{"formula": "Ti2TaCo6Pt3", "sg": "Pmm2, No. 25", "xc": "EAM (force field)", "remark": "without LO-TO splitting", "highest Γ-point phonon frequency [cm-1]": 304}
{"formula": "Pb4SSe3", "sg": "Pmm2, No. 25", "xc": "PBE", "calculated E_g^dir [eV]": 0.388}
{"formula": "LaAlTa2O8", "sg": "P2, No. 3", "xc": "PBE0", "calculated E_g^dir [eV]": 6.035}
{"formula": "GeSi7", "sg": "Pm, No. 6", "xc": "PET-OMat-S (machine-learned potential)", "Debye temperature from elastic constants [K]": 563.9}
{"formula": "Sn3Ge5", "sg": "P3m1, No. 156", "case": "+1.5% [11-20] uniaxial strain", "xc": "PW91", "DOS near E_F (about ±0.2 eV) [states/eV per atom]": 0.118}
{"formula": "bcc Rb", "xc": "PBEsol", "atomic volume [A^3/atom]": 86.0, "experiment": "volume 88.70 Å³/atom (90 K, diffraction)"}
{"formula": "Nb3AsP2", "sg": "Cm, No. 8", "case": "Cm configuration, 25% heteroatomic pairs", "xc": "r2SCAN", "density ρ [g/cc]": 6.986, "average distance from each atom to its closest neighbor [Å]": 2.547, "length of lattice vector a [Å]": 12.03, "b lattice parameter [Å]": 3.374, "cell length c [Å]": 10.14, "β (conventional cell) [deg]": 106.2}
{"formula": "Pt5PdGe2Si", "sg": "Amm2, No. 38", "xc": "LDA", "DOS near E_F (about ±0.2 eV) [states/eV per atom]": 0.231}
{"formula": "Cs4WTeO6", "sg": "P3, No. 143", "case": "+4.5% shear deformation between [1-100] and [11-20]", "xc": "LDA", "average distance from each atom to its closest neighbor [Å]": 2.197, "shortest O–neighbor distance in the first coordination shell [Å]": 1.776, "first-shell O bond distance (max.) [Å]": 1.872}
{"formula": "hcp Fe", "sg": "P63/mmc", "case": "+1.5% uniaxial strain along [11-20]", "xc": "PW91", "remark": "doubtful", "DOS near E_F (about ±0.2 eV) [states/eV per atom]": 1.293, "average electron speed at the Fermi level [10⁵ m/s]": 3.525, "E_strained − E_unstrained [meV/atom]": 3.169, "uniaxial stress σ (positive in tension) [GPa]": 6.488}
{"formula": "Pb2FeNbO6", "sg": "P4/mmm", "case": "on the lattice of Ba2FeNbO6", "xc": "PBE", "DOS near E_F (about ±0.2 eV) [states/eV per atom]": 0.209, "degree of spin polarisation around E_F [%]": -55.54, "highest spin magnetic moment among all atomic sites [μ_B]": 3.752, "experiment": "unstrained PbFe0.5Nb0.5O3 (alloy, rhombohedral perovskite, R3): ordered moment 2.55 μB (polycrystal, for Fe, 4.2 K, neutron diffraction)"}
{"formula": "CoRh2O4", "sg": "Fd-3m", "case": "+2% biaxial strain in the (001) plane", "xc": "mBJ", "highest spin magnetic moment among all atomic sites [μ_B]": 2.753, "experiment": "CoRh2O4 (Fd-3m): ordered moment 3.11 μB (for Co, at 4 K, by neutron diffraction, on a powder)"}
{"formula": "CdSnCu2O4", "sg": "Imm2", "xc": "MACE-MPA-0 (machine-learned potential)", "remark": "not the ground state", "heat of formation [eV/atom]": -0.83}
{"formula": "Hf4Co7Ge6", "sg": "Im-3m, No. 229", "case": "-1.2% (110) biaxial strain", "xc": "PBEsol", "calculated bandgap [eV]": 0.00}
{"formula": "TiNbRu4NiAl3", "sg": "Amm2", "xc": "PET-OMat-S (machine-learned potential)", "lowest optical-branch frequency at the BZ center (negative for an imaginary mode) [cm-1]": 89.20}
{"formula": "Hf3TaTi2N6", "sg": "C2/m, No. 12", "xc": "PBEsol", "heat of formation [eV/atom]": -1.81}
{"formula": "LuNbO4", "sg": "P-4m2, No. 115", "xc": "GW (G0W0 from PBE)", "remark": "doubtful: the step to a band edge, which was taken from another method's bands, may not hold here", "calculated bandgap [eV]": 1.17}
{"formula": "In9Ga3Se6TeS5", "sg": "P31m", "case": "-3% biaxial strain in the (0001) plane, other dimensions held", "xc": "PBEsol+D3(BJ)", "electron band mass [m_e]": 0.12}
{"formula": "In2GeSnO7", "sg": "Cm, No. 8", "xc": "PBEsol", "density ρ [g/cc]": 5.865, "average distance from each atom to its closest neighbor [Å]": 1.890, "length of lattice vector a [Å]": 6.636, "b lattice parameter [Å]": 8.925, "cell length c [Å]": 5.187, "β (conventional cell) [deg]": 100.8}
{"formula": "IrNi3SiGe3", "sg": "Pm, No. 6", "xc": "optB86b-vdW", "DOS near E_F (about ±0.2 eV) [states/eV per atom]": 0.309}
{"formula": "C15 HfZn2", "sg": "Fd-3m", "xc": "r2SCAN", "DOS near E_F (about ±0.2 eV) [states/eV per atom]": 1.086}
{"formula": "Cs3BiSbBr9", "sg": "P3m1, No. 156", "case": "+1.12% shear deformation between [11-20] and [1-100]", "xc": "HSE06@PBE", "calculated E_g^dir [eV]": 2.766}
{"formula": "MgCuSe2", "sg": "P4mm, No. 99", "xc": "rev-vdW-DF2", "calculated bandgap [eV]": 0.00}
{"formula": "Cu2AuAg", "sg": "Pmm2, No. 25", "case": "+0.5% (001) biaxial strain", "xc": "EAM (force field)", "atomic volume [A^3/atom]": 14.8}